Simulation summary

Task: estimate the r2SCAN result for L12 Pt₃Sn (at 4 GPa).
Answer: N(E) within ~0.2 eV of EF 0.270 states/eV per atom and mean carrier speed at the Fermi energy 3.266 10⁵ m/s

Task: estimate the r²SCAN+D4 result for a two-dimensional crystal of ordered InSe₀.₅S₀.₅ (+1.2% biaxial strain in its plane) (remark: doubtful).
Answer: valence band maximum below the vacuum level 6.47 eV

Task: estimate the PBE+U result for V2Sb2Ga2O9 [Pbam].
Answer: magnetic moment per atom 0.00 μB per atom

Task: estimate the PET-MAD-S 1.6 (machine-learned potential) result for MgCd₂SeTe₂ [P3m1] (remark: without LO-TO splitting).
Answer: highest phonon wavenumber at q = 0 (without LO–TO splitting) 298 cm⁻¹

Task: estimate the PET-OMat-S+D3(BJ) (machine-learned potential) result for MoSeTe [P-6m2].
Answer: Hill shear modulus 34.03 GPa, E_Hill 84.71 GPa, C11 146.2 GPa, C12 44.61 GPa, C13 19.53 GPa and C33 74.10 GPa

Q: What does PBE give for ordered Na₁.₅Li₁.₅Sb [P3m1]?
A: The mass density is 2.783 g/cc, the mean nearest-neighbor separation is 2.943 Å, the lattice parameter along the a axis is 5.064 Å, the c is 8.955 Å and the average Sb-site bond length (11 nearest neighbors) is 3.136 Å.

Q: What does PBE give for ordered Mg₀.₅Cd₀.₅Se [P6₃mc]?
A: The E_form is -0.93 eV per atom.

Q: What does PBE+D3(BJ) give for the Au-Cu-Sn compound AuCuSn₂ [Pnnm] (+3% biaxial strain in the (100) plane)?
A: The N(E) within ~0.2 eV of EF is 0.352 states/eV per atom, the E_strain is 18.49 meV/atom and the mean in-plane normal stress in the tension-positive convention is 4.438 GPa.

Task: estimate the r2SCAN result for bixbyite indium oxide.
Answer: computed Eg^dir 1.428 eV
Experiment gives In2O3 (Ia-3) a band gap of 2.8 eV (cubic, direct).

Q: What does HSE06@PBE give for Tl₃AsS₃ [R3m] (+1% biaxial strain in the (11-20) plane)?
A: The computed bandgap energy is 1.36 eV.

Q: What does GFN1-xTB (tight binding) give for Ge₅Si [Imm2] (-3% uniaxial strain along [100], other dimensions held)?
A: The E_strain is 9.074 meV/atom and the axial stress under uniaxial loading (tensile positive) is -4.140 GPa.

Q: What does HSE06@PBE give for Rb₂Sr₂Cl₃I₃ [Pmmm]?
A: The computed Eg^dir is 4.667 eV.

Task: estimate the HSE06@PBE result for LuAgSe2 [P212121] (+1.2% uniaxial strain along [100]).
Answer: computed Eg^dir 2.203 eV

Q: What does PET-OMat-S (machine-learned potential) give for the Nb-Ru-Co-Ni compound Nb₃Ru₆Co₂Ni [Pmm2]?
A: The E_form is -0.13 eV per atom.

Q: What does WC give for Hf3N4 [Fd-3m]?
A: The orientationally averaged effective hole mass (harmonic average) is 0.622 mₑ.

Q: What does PET-OMAD-S (machine-learned potential) give for the hafnium tantalum carbide Hf₄TaC₅ [R-3m]?
A: The C44 is 200.1 GPa, the Hill-averaged Poisson ratio is 0.218, the polycrystalline longitudinal sound velocity is 5.960 km s⁻¹, the polycrystalline shear wave velocity is 3.580 km s⁻¹ and the Debye characteristic temperature from elastic data is 515.9 K.

Q: What does MACE-MPA-0 (machine-learned potential) give for InBi (indium bismuthide) [Immm]?
A: The volume per atom is 30.6 Å^3/atom.
In experiments on InBi (P4/nmm), the volume is 29.88 Å³/atom (diffraction).

Task: estimate the PET-OMAD-S (machine-learned potential) result for a two-dimensional crystal of WMoS₂Te₂ (+2.4% biaxial strain in its plane).
Answer: E_strain 12.90 meV/atom and mean in-plane stress (σxx + σyy)/2 (negative in compression) 2.607 N/m

Task: estimate the PET-OMAD-S (machine-learned potential) result for CdHgTe2 [P3m1] (-1% uniaxial strain along [11-20]).
Answer: lowest optical-branch frequency at the BZ center (negative for an imaginary mode) 19.44 cm⁻¹

Q: What does PBEsol give for MnNiTe2 [R-3m]?
A: The lattice parameter along the a axis is 3.795 Å, the c is 18.92 Å, the mass density is 7.788 g/cc and the mean nearest-neighbor separation is 2.667 Å.

Q: What does r2SCAN give for Ge₃HfO₈ [C2/m]?
A: The me* is 0.31 mₑ.

Task: estimate the LDA result for InGaSSe [P-6m2].
Answer: E_form -0.57 eV per atom

Q: What does PBE give for the ruthenium cobalt silicide RuCo₃Si₈ [Cmmm]?
A: The volume per atom is 13.4 Å^3/atom.

Task: estimate the WC result for the Mn-Fe compound MnFe₃ [Cmmm].
Answer: magnetic moment per atom 1.85 μB per atom

Q: What does PBE give for PtCu2 [C2/m]?
A: The smallest first-neighbour distance of copper is 2.549 Å and the largest Cu–ligand distance in the first coordination shell is 2.767 Å.

Q: What does PBEsol give for LiBiTeO₆ [Imma]?
A: The orientationally averaged effective hole mass (harmonic average) is 2.652 mₑ.

Q: What does PET-MAD-S 1.6 (machine-learned potential) give for ordered Sn₀.₅Si₀.₅C [P-4m2] (-0.8% uniaxial strain along [100])?
A: The volume per atom is 12.9 Å^3/atom.

Q: What does LDA give for orthorhombic arsenic?
A: The volume per atom is 21.2 Å^3/atom.
As measured, As (Cmce) has a volume of 22.43 Å³/atom (diffraction).

Q: What does PET-OMat-S+D3(BJ) (machine-learned potential) give for ordered Cd₀.₅Zn₀.₅Te [P3m1] (at 1.5 GPa) (remark: without LO-TO splitting)?
A: The highest phonon wavenumber at q = 0 (without LO–TO splitting) is 187 cm⁻¹.

Task: estimate the PBEsol result for LiInCl4 [R-3m] (at 6 GPa) (remark: doubtful; without LO-TO splitting).
Answer: highest phonon wavenumber at q = 0 (without LO–TO splitting) 423 cm⁻¹

Q: What does PBEsol give for the cobalt nickel silicide CoNiSi₂ [Pmm2] (-1.5% uniaxial strain along [001], other dimensions held)?
A: The mean nearest-neighbor separation is 2.311 Å, the smallest first-neighbour distance of cobalt is 2.306 Å and the largest Co–ligand distance in the first coordination shell is 2.866 Å.

Q: What does PBE+D3(BJ) give for Ga₂Al₂P₃As [Pm] (+2.4% biaxial strain in the (100) plane)?
A: The computed bandgap energy is 1.13 eV.